M'-type O₄TaY, -1.2% (001) biaxial strain
functional: PET-OMat-S (machine-learned potential)
mean atomic volume: 12.4 A^3/atom
observed: unstrained O4TaY (P2/c): volume = 12.22 Å³/atom (diffraction)